{"compound": "Ta₂WReS₈", "space_group": "No. 25", "method": "PBE+D3(BJ)", "lattice constant a [Å]": 3.206, "lattice constant b [Å]": 12.00, "lattice constant c [Å]": 5.560}
{"compound": "boron nitride (BN)", "space_group": "No. 187", "system": "neutral point defect Nᵢ, 48-atom host supercell", "method": "rev-vdW-DF2", "net spin moment of the cell [μB]": 1, "largest spin moment on one atom [μB]": 0.135}
{"compound": "KMgSb(100) surface", "space_group": "No. 129", "system": "19.4 Å thick film", "method": "r2SCAN+rVV10", "remark": "doubtful: it includes the strain energy of another functional's geometry", "surface energy [J/m²]": 0.6}
{"compound": "HfSeTe", "space_group": "No. 156", "system": "two-dimensional structure, 1-layer slab", "method": "r2SCAN+D3(BJ)", "ionization potential [eV]": 4.9}
{"compound": "Sr₃Fe₂O₅(010) surface", "space_group": "No. 71", "system": "3.8 Å thick film", "method": "GGA-PBEsol", "net moment [μB per atom]": 0.8}
{"compound": "Mo₂AsP(010) surface", "space_group": "No. 26", "system": "19.2 Å thick film", "method": "GGA-PBE", "mean distance to the nearest neighbour [Å]": 2.458, "distance between the film's outermost nuclei [Å]": 17.82, "shortest distance between two atoms [Å]": 2.337}
{"compound": "MgCd4O5", "space_group": "C2/m", "system": "In substituting for Cd (site 2 of 2), 1 in 12", "method": "GGA-PBE", "density of states within about 0.4 eV of the Fermi level [states/eV per atom]": 0.044}
{"compound": "Fe₅Ni₂", "space_group": "No. 12", "method": "EAM (force field)", "shear modulus (Hill average) [GPa]": 39.44, "Young's modulus (Hill average) [GPa]": 107.8, "Poisson's ratio (Hill average)": 0.366, "longitudinal speed of sound in a polycrystal [km/s]": 4.773, "transverse speed of sound in a polycrystal [km/s]": 2.195, "elastic Debye temperature [K]": 326.3}
{"compound": "Al₂ClF₅", "space_group": "No. 139", "method": "r²SCAN", "density [g/cm³]": 2.878, "mean distance to the nearest neighbour [Å]": 1.869, "lattice constant a [Å]": 5.056, "lattice constant c [Å]": 8.325, "mean distance from F to its 2 nearest neighbours [Å]": 1.815, "mean distance from Cl to its 2 nearest neighbours [Å]": 2.280}
{"compound": "CrAsBr", "space_group": "No. 156", "method": "LDA", "mean Fermi velocity [10⁵ m/s]": 1.915, "largest spin moment on one atom [μB]": 2.536}
{"compound": "MgZrN₂", "space_group": "No. 166", "method": "HSE06", "calculated smallest direct gap [eV]": 3.199}
{"compound": "wurtzite indium phosphide", "observed": "InP (F-43m): volume 25.03 Å³/atom (diffraction)", "method": "GGA-PBE", "volume [Å³ per atom]": 26}